DFT results

We ran r2SCAN on monoclinic Fe₂Y₂CSi₂ [No. 12] (at 6 gigapascals) (remark: without LO-TO splitting) and found that its highest optical phonon frequency at Γ is 886 cm⁻¹.
When monoclinic Zn₅HgS₄Te₂ [No. 8] is calculated with r2SCAN (remark: without LO-TO splitting), the highest optical phonon frequency at Γ is 313 cm⁻¹.
When tetragonal Al₂GaInN₄ [No. 111] is calculated with PBEsol (remark: without LO-TO splitting), the highest optical phonon frequency at Γ is 667 cm⁻¹.
When tetragonal TiBaN₂ [No. 122] is calculated with PET-MAD-S 1.6 (machine-learned potential) (remark: without LO-TO splitting), the highest optical phonon frequency at Γ is 821 cm⁻¹.
When MgY2In [Fm-3m] is calculated with PET-OMAD-S (machine-learned potential) (remark: without LO-TO splitting), the highest optical phonon frequency at Γ is 215 cm⁻¹.
We ran PBEsol on rhombohedral Zn₃AgCa₂ [No. 166] (remark: without LO-TO splitting) and found that its highest optical phonon frequency at Γ is 203 cm⁻¹.
When rhombohedral NiPt [No. 166] ((11-20)-plane biaxial strain: +1%, cell clamped out of plane) is calculated with r2SCAN (remark: without LO-TO splitting), the highest optical phonon frequency at Γ is 216 cm⁻¹.
We ran HSE06+D3(BJ) on rhombohedral SnGaAlI₆ [No. 146] (remark: without LO-TO splitting) and found that its highest optical phonon frequency at Γ is 385 cm⁻¹.
We ran PBEsol on tetragonal InHg₂AgS₄ [No. 121] (uniaxial strain ε = +3% along [001]) (remark: without LO-TO splitting) and found that its highest optical phonon frequency at Γ is 296 cm⁻¹.
We ran MACE-MPA-0 (machine-learned potential) on rhombohedral Nb₂TaC₂ [No. 166] (remark: without LO-TO splitting) and found that its highest optical phonon frequency at Γ is 618 cm⁻¹.
We ran PBEsol on trigonal YMgSiGe₂ [No. 156] (remark: without LO-TO splitting) and found that its highest optical phonon frequency at Γ is 299 cm⁻¹.
When tetragonal Hg₂AuBSe₄ [No. 82] is calculated with r2SCAN (remark: without LO-TO splitting), the highest optical phonon frequency at Γ is 519 cm⁻¹.
We ran PBEsol on MgSb2 [Immm] (remark: without LO-TO splitting) and found that its highest optical phonon frequency at Γ is 191 cm⁻¹.
When monoclinic Sn₂SrBaSe₄ [No. 10] is calculated with PBEsol (remark: without LO-TO splitting), the highest optical phonon frequency at Γ is 146 cm⁻¹.
When hexagonal GaMo₂TiC₂ [No. 194] is calculated with HSE06 (remark: without LO-TO splitting), the highest optical phonon frequency at Γ is 759 cm⁻¹.
We ran PBEsol on LaCuOS [Cmme] (remark: without LO-TO splitting) and found that its highest optical phonon frequency at Γ is 468 cm⁻¹.
We ran SevenNet-0 (machine-learned potential) on tetragonal Pt₁₀RhIr [No. 139] (at 3 gigapascals) (remark: without LO-TO splitting) and found that its highest optical phonon frequency at Γ is 170 cm⁻¹.
We ran PBEsol on Cs6OTe2 [P-3m1] (remark: without LO-TO splitting) and found that its highest optical phonon frequency at Γ is 221 cm⁻¹.
We ran r2SCAN on monoclinic CdSe (cadmium(II) selenide) [No. 11] (at 1.5 gigapascals) (remark: without LO-TO splitting) and found that its highest optical phonon frequency at Γ is 236 cm⁻¹.
We ran PET-MAD-S 1.6 (machine-learned potential) on rhombohedral BaPbF₆ (barium hexafluoroplumbate(IV)) [No. 148] (remark: without LO-TO splitting) and found that its highest optical phonon frequency at Γ is 515 cm⁻¹.
We ran HSE06 on orthorhombic SnWO₄ [No. 52] (+1% biaxial strain parallel to (001)) (remark: without LO-TO splitting) and found that its highest optical phonon frequency at Γ is 1000 cm⁻¹. Experimentally, unstrained SnWO4 (Pnna) has a highest zone-centre phonon of 778 cm⁻¹ (powder, micro-Raman spectroscopy).
We ran MACE-MPA-0 (machine-learned potential) on tetragonal Zn₃Cd₂Te₅ [No. 119] (remark: without LO-TO splitting) and found that its highest optical phonon frequency at Γ is 178 cm⁻¹.
We ran PET-OMat-S (machine-learned potential) on trigonal AuBa₂ [No. 164] (shear strain of +3% between the [11-20] and [0001] directions) (remark: without LO-TO splitting) and found that its highest optical phonon frequency at Γ is 107 cm⁻¹.
We ran PBEsol on monoclinic ScCdCuS₃ [No. 8] (cell parameters taken from CuCdGaS₃) (remark: without LO-TO splitting) and found that its highest optical phonon frequency at Γ is 406 cm⁻¹.
We ran SevenNet-0 (machine-learned potential) on TaW2CN2 [Cm] (remark: without LO-TO splitting) and found that its highest optical phonon frequency at Γ is 583 cm⁻¹.
We ran PBEsol on tetragonal Cd₂Be₂STe₃ [No. 115] (cell parameters taken from Be₂Zn₂STe₃) (remark: without LO-TO splitting) and found that its highest optical phonon frequency at Γ is 518 cm⁻¹.
When orthorhombic Ni₂Sc₂Si [No. 71] (-2.25% biaxial strain parallel to (001)) is calculated with SevenNet-l3i5 (machine-learned potential) (remark: without LO-TO splitting), the highest optical phonon frequency at Γ is 433 cm⁻¹.
We ran HSE06 on rhombohedral SnRh₂Ba [No. 166] (remark: without LO-TO splitting) and found that its highest optical phonon frequency at Γ is 206 cm⁻¹.
When orthorhombic Nb₅Ti [No. 65] (at 7.5 gigapascals) is calculated with SevenNet-l3i5 (machine-learned potential) (remark: without LO-TO splitting), the highest optical phonon frequency at Γ is 211 cm⁻¹.
We ran HSE06 on tetragonal TiCu₂Ag₂Te₄ [No. 121] (+1.5% biaxial strain parallel to (001)) (remark: without LO-TO splitting) and found that its highest optical phonon frequency at Γ is 274 cm⁻¹.
When monoclinic WLuCa₂O₆ [No. 12] (cell parameters taken from Sr₂LuWO₆) is calculated with PET-OMAD-S (machine-learned potential) (remark: without LO-TO splitting), the highest optical phonon frequency at Γ is 704 cm⁻¹.
When InAuSb2 [Cmmm] is calculated with PET-OMAD-S (machine-learned potential) (remark: without LO-TO splitting), the highest optical phonon frequency at Γ is 153 cm⁻¹.